DFT results

1. In₂CCl₂ in P-3m1: PET-MAD-S 1.6 (machine-learned potential) (remark: without LO-TO splitting) highest Γ-point phonon frequency 467 1/cm
2. gamma-trigermanium tetranitride in Fd-3m, pressurized to 10 GPa: DFT (r2SCAN) (remark: without LO-TO splitting) highest Γ-point phonon frequency 904 1/cm [measured: Ge3N4 (Fd-3m) at ambient pressure: highest zone-centre phonon 854 cm⁻¹ (polycrystal, Raman)]
3. Ti₄Zn in I4/mmm, biaxial ε∥ = -1.2%, (100) plane: hybrid DFT (HSE06) (remark: without LO-TO splitting) highest Γ-point phonon frequency 283 1/cm
4. sodium zirconium oxide in C2/c: r2SCAN+D3(BJ) (remark: without LO-TO splitting) highest Γ-point phonon frequency 724 1/cm
5. Sc₄Zn₃CdSn₄ in Imm2: DFT (r2SCAN) (remark: without LO-TO splitting) highest Γ-point phonon frequency 220 1/cm
6. LaAlTe2 in Pm, -2.4% uniaxial strain along [001]: DFT (LDA) (remark: without LO-TO splitting) highest Γ-point phonon frequency 293 1/cm
7. Ni3Pd in I4/mmm: MACE-MPA-0 (machine-learned potential) (remark: without LO-TO splitting) highest Γ-point phonon frequency 239 1/cm
8. Al4P3As in R3m, -0.5% biaxial strain in the (0001) plane: DFT (r2SCAN) (remark: without LO-TO splitting) highest Γ-point phonon frequency 469 1/cm
9. Ca2AsPS6 in R3, +0.5% biaxial strain in the (0001) plane: HSE06+D3 (remark: without LO-TO splitting) highest Γ-point phonon frequency 584 1/cm
10. LiHfIrPb in F-43m: PET-OMat-S (machine-learned potential) (remark: without LO-TO splitting) highest Γ-point phonon frequency 340 1/cm
11. hafnium(IV) silicate in I4₁/amd, under uniaxial strain of +1.5% in the [001] direction, other dimensions fixed: hybrid DFT (HSE06) (remark: without LO-TO splitting) highest Γ-point phonon frequency 1005 1/cm [measured: unstrained HfSiO4 (I41/amd): highest zone-centre phonon 1022 cm⁻¹ (powder, Raman spectroscopy)]
12. AlPbO3 in P-31m: MACE-MPA-0 (machine-learned potential) (remark: without LO-TO splitting) highest Γ-point phonon frequency 557 1/cm
13. MgWSe₄ in C2/c: rVV10 (remark: without LO-TO splitting) highest Γ-point phonon frequency 285 1/cm
14. Sb₃Al₂N₅ in I-4m2, using the In₃Al₂N₅ cell parameters: DFT (r2SCAN) (remark: without LO-TO splitting) highest Γ-point phonon frequency 756 1/cm
15. Si₃Ge₂Sn in I-4m2: PET-MAD-S 1.6 (machine-learned potential) (remark: without LO-TO splitting) highest Γ-point phonon frequency 459 1/cm
16. Ba₂LuAsO₆ in Fm-3m: MACE-MPA-0 (machine-learned potential) (remark: without LO-TO splitting) highest Γ-point phonon frequency 681 1/cm
17. In₃GaSe₂S₂ in Cm, pressurized to 1.5 GPa: rVV10 (remark: without LO-TO splitting) highest Γ-point phonon frequency 274 1/cm
18. Li₂TlAlSe₄ in I-4, biaxial ε∥ = -1%, (001) plane: DFT-PBEsol (remark: without LO-TO splitting) highest Γ-point phonon frequency 376 1/cm
19. Ni₃CuAl₂ in P3m1: PET-OMat-S (machine-learned potential) (remark: without LO-TO splitting) highest Γ-point phonon frequency 380 1/cm
20. NaCuS in P6₃/mmc: HSE03 (remark: without LO-TO splitting) highest Γ-point phonon frequency 261 1/cm
21. ZnCd3Te4 in P3m1: DFT-PBEsol (remark: without LO-TO splitting) highest Γ-point phonon frequency 180 1/cm
22. Ta₅Ni₂ in I4/mmm: SevenNet-0 (machine-learned potential) (remark: without LO-TO splitting) highest Γ-point phonon frequency 188 1/cm
23. MgCdZn₂ in Cmmm: DFT-PBEsol (remark: without LO-TO splitting) highest Γ-point phonon frequency 267 1/cm
24. Zn4SSeTe2 in Cm, +1.5% uniaxial strain along [010]: Stillinger-Weber (force field) (remark: without LO-TO splitting) highest Γ-point phonon frequency 405 1/cm
25. CaYCu4 in F-43m: DFT (r2SCAN) (remark: without LO-TO splitting) highest Γ-point phonon frequency 215 1/cm
26. silver indium ditelluride in R3m: HSE03 (remark: without LO-TO splitting) highest Γ-point phonon frequency 191 1/cm [measured: AgInTe2 (I-42d): highest zone-centre phonon 168 cm⁻¹ (far-infrared reflectivity)]
27. lanthanum orthoniobate in C2/m: DFT (r2SCAN) (remark: without LO-TO splitting) highest Γ-point phonon frequency 809 1/cm [measured: LaNbO4 (C2/c): highest zone-centre phonon 803 cm⁻¹ (at room temperature, by Raman spectroscopy, on a polycrystal)]
28. M'-YTaO4 in P2/c, +1.5% shear strain between [010] and [100]: PET-MAD-S 1.6 (machine-learned potential) (remark: without LO-TO splitting) highest Γ-point phonon frequency 800 1/cm [measured: unstrained YTaO4 (M' (modified monoclinic), P2/c): highest zone-centre phonon 818 cm⁻¹ (powder, Raman-active modes only, Raman spectroscopy)]
29. beta-tellurium(VI) oxide, biaxial ε∥ = -1%, (0001) plane: DFT (r2SCAN) (remark: without LO-TO splitting) highest Γ-point phonon frequency 862 1/cm
30. YLuCu₂Te₄ in P2/m: PET-OMat-S (machine-learned potential) (remark: without LO-TO splitting) highest Γ-point phonon frequency 171 1/cm
31. Bi₂STeCl₂ in P3m1: DFT (LDA) (remark: without LO-TO splitting) highest Γ-point phonon frequency 248 1/cm
32. C15 TiCo2 in Fd-3m: PET-MAD-S 1.6 (machine-learned potential) (remark: without LO-TO splitting) highest Γ-point phonon frequency 401 1/cm